## trigonal Si₄CGe₃ [P3m1]
PBEsol results
lowest zone-centre optic mode frequency (negative when imaginary): 58.16 cm⁻¹

## tetragonal Mg₂SiO₄ [I-42d]
PBEsol results
volume: 11.0 A^3/atom
experiment: Mg2SiO4 (Pnma): volume 10.34 Å³/atom (diffraction)